DFT results

compound & symmetry & system & theory & remark & result & measured \\
\hline
PtPd3CoMo5 & #25 & - & EAM (force field) & - & volume 15.8 Å3/atom & - \\
AlGa4InP6 & #25 & +3% uniaxial strain along [001] & r2SCAN & - & volume 21.4 Å3/atom & - \\
TaCdNO2 & #99 & - & SCAN & - & reciprocal of the direction-averaged inverse hole effective mass 1.151 m₀ & - \\
GeSi8C & #160 & - & r2SCAN & doubtful & density of states within about 0.2 eV of the Fermi energy 0.043 states/eV per atom & - \\
Pb2CoTeO6 & R-3 & - & r2SCAN & - & volume 12.9 Å3/atom & Pb2CoTeO6 (Fm-3m): volume = 12.82 Å³/atom (diffraction) \\
rock-salt YSe & Fm-3m & -0.8% uniaxial strain along [001] & r2SCAN & - & crystal density 5.870 g/cm3; mean nearest-neighbor separation 2.857 Å; minimum distance from Y to its nearest neighbors 2.857 Å; distance from Y to its farthest first-shell neighbor 2.883 Å; strain averaged over the two transverse directions 0.096 % & - \\
MoTa2Ti & #131 & - & PET-MAD-S 1.6 (machine-learned potential) & - & speed of sound (shear waves, polycrystal) 2.011 km s⁻¹; ΘD (elastic) 260.5 K & - \\
Nb3As2 & #83 & - & BEEF-vdW & - & volume 17.4 Å3/atom & - \\
Li6PO5I & F-43m & +2% biaxial strain in the (001) plane & LDA & - & electron effective mass m* 0.52 m₀ & - \\
GaTlLi2Se4 & #121 & +1.5% shear strain between [001] and [110] & PET-MAD-S 1.6 (machine-learned potential) & - & E_strained − E_unstrained 0.305 meV/atom; τ_shear 0.284 GPa & - \\
WHf3N6 & #36 & - & r2SCAN & - & electron effective mass m* 0.85 m₀ & - \\
titanium(IV) sulfide & #205 & - & rev-vdW-DF2 & - & bulk modulus B 108 GPa & TiS2 (P-3m1): bulk modulus = 45.9 GPa (by x-ray diffraction under pressure) \\
Al2Mn3B2 & #65 & spins ferromagnetic & LDA & - & density of states within about 0.4 eV of the Fermi energy 0.713 states/eV per atom; electron spin polarization in an energy window around EF -25.89 %; largest single-site spin moment (m_max) 1.580 μ_B & - \\
SrSbO3 & #12 & on the lattice of SrBiO3 & r2SCAN & - & calculated Eg (direct) 2.039 eV & - \\
PbTlI2Br & #47 & at 0.5 GPa & HSE06@PBE & - & calculated Eg (direct) 1.893 eV & - \\
PbCu2Te3 & #44 & on the lattice of Cu2SnTe3 & PBEsol & - & density of states within about 0.2 eV of the Fermi energy 0.503 states/eV per atom & - \\
CoCu2O3 & #59 & - & LDA & doubtful: it includes the strain energy of another functional's geometry & E_form -0.72 eV per atom & - \\
B20 RuGe & #198 & - & r2SCAN+rVV10 & - & photon energy at which the absorption coefficient reaches 10 μm⁻¹ 0.783 eV; reflectance (589 nm) 53.55 %; n at 589 nm 5.121; imaginary part of the refractive index at 589 nm 2.576; n at 193 nm 2.560; imaginary part of the refractive index at 193 nm 2.611 & - \\
TiPtNi2Si4 & Pm & - & PET-OMat-S (machine-learned potential) & - & lowest q = 0 optical phonon frequency ν_opt (minus sign if imaginary) 107.8 cm^-1 & - \\
TiCo6Ge6 & P6/mmm & -2% uniaxial strain along [11-20] & PBEsol & - & density of states within about 0.4 eV of the Fermi energy 0.797 states/eV per atom; E_strained − E_unstrained 4.644 meV/atom; applied uniaxial stress (σ > 0 for tension) -5.860 GPa & - \\
V2O5 & Pbam & +4.5% shear strain between [010] and [001] & LDA & - & calculated Eg (direct) 1.270 eV & unstrained V2O5 (Pmmn): smallest direct gap = 2.3 eV (powder, diffuse reflectance) \\
scandium bismuthide & #221 & - & PBEsol & - & density of states within about 0.2 eV of the Fermi energy 1.479 states/eV per atom & - \\
Sc2ZrNiCu2Ga3 & Amm2 & - & HSE06 & - & density of states within about 0.4 eV of the Fermi energy 0.363 states/eV per atom & - \\
CrScO4 & #63 & - & MACE-MPA-0 (machine-learned potential) & without LO-TO splitting & highest phonon wavenumber at q = 0 (without LO–TO splitting) 821 cm^-1 & - \\
PdPtCo2 & #123 & - & LDA & - & net spin moment 1.08 μB per atom & - \\
InSbF6 & R-3 & - & PBEsol & - & E_form -2.20 eV per atom & - \\
Bi3Ga3Au4 & #156 & on the lattice of Au4Ga3Sb3 & PET-OMAD-S (machine-learned potential) & - & Hill-averaged shear modulus GH 8.55 GPa; aggregate Young's modulus Y (VRH) 24.98 GPa; C11 125.1 GPa; C12 95.74 GPa; C13 92.71 GPa; C33 129.8 GPa & - \\
Ti2TaMoRh2 & P4mm & on the lattice of Ti2TaMoCu2 & PBEsol & - & density of states within about 0.2 eV of the Fermi energy 0.940 states/eV per atom & - \\
ordered MoSSe0.5Te0.5 & #156 & - & rev-vdW-DF2 & - & lowest q = 0 optical phonon frequency ν_opt (minus sign if imaginary) 28.16 cm^-1 & - \\
Sb3Ga3N5As & #156 & on the lattice of In3Ga3N5As & HSE06 & - & density of states within about 0.4 eV of the Fermi energy 0.217 states/eV per atom & - \\
Sn6Cu3Au2Co & #156 & - & r2SCAN & - & volume 19.5 Å3/atom & - \\
InRhRuHf & #131 & - & RPA@r2SCAN & - & energy relative to the F-43m ordering 2.212 meV/atom & - \\